Calculated properties

A substitutional La impurity at the Ba site in AlBaBO3F2 in P-62c (La doping level: 25%) was studied in r2SCAN meta-GGA, where its calculated largest energy gap near the Fermi level equals 6.934 eV and its calculated HOMO-LUMO gap equals 0.000 eV. Experimentally, undoped AlBaBO3F2 (P-62c) has an optical gap of 7.52 eV (UV absorption edge).

Within r2SCAN+D4, the (11-20) surface of anti-CdCl2-type Cs2O in R-3m (6.2 Å film) (remark: doubtful: it includes the strain energy of another functional's geometry) is found to have a specific surface energy of 0.27 J/m².